DFT results

Formula & Symmetry & System & Theory & Remark & Atomic volume [Å^3/atom] & experiment \\
\hline
F6K2LaNa & No. 87 & ε_biax = -0.75% in the (001) plane & SevenNet-l3i5 (machine-learned potential) & - & 18 & - \\
Co2MnNiRu4 & No. 38 & - & DFT (PBEsol) & - & 12 & - \\
Ge2Pt3Si2Zr & No. 6 & - & HSE06 hybrid DFT & - & 17 & - \\
C6H2F4O2 & No. 14 & at a pressure of 1 GPa & r2SCAN+rVV10 & - & 10 & - \\
HInOSe & No. 11 & - & MS2 & - & 17 & - \\
As4TiZr3 & No. 156 & at a pressure of 2.5 GPa & HSE06 hybrid DFT & - & 19 & - \\
TaCo2 & Fd-3m & - & rVV10 & - & 13 & volume 12.59 Å³/atom (diffraction) \\
AgI4Li3 & No. 38 & - & r2SCAN meta-GGA & - & 34 & - \\
Pt3Ni4Cu & I4/mmm & at 15 GPa & EAM (force field) & - & 11 & - \\
SnTi6Zn & No. 123 & - & r2SCAN meta-GGA & - & 17 & - \\
InGa2AlP2N2 & P2 & -1% uniaxial strain along [010] & DFT (PBEsol) & - & 16 & - \\
C4H4As8 & No. 14 & at a pressure of 8 GPa & DFT (PBEsol) & doubtful: it relaxed to a cell whose proportions differ from the given one's by over 8% & 14 & - \\
Al2GaInN4 & No. 12 & - & r2SCAN meta-GGA & - & 10 & - \\
F6WY & No. 225 & - & WC & - & 18 & - \\
C2P2Te3 & Pnma & - & rVV10 & - & 29 & - \\
Pb5Se7SnZn & No. 160 & uniaxial [0001] strain of +2% & GFN1-xTB (tight binding) & doubtful: the cells may differ in a second way, such as a distortion that only some of them made, so their differences needn't come from the stated change & 25 & - \\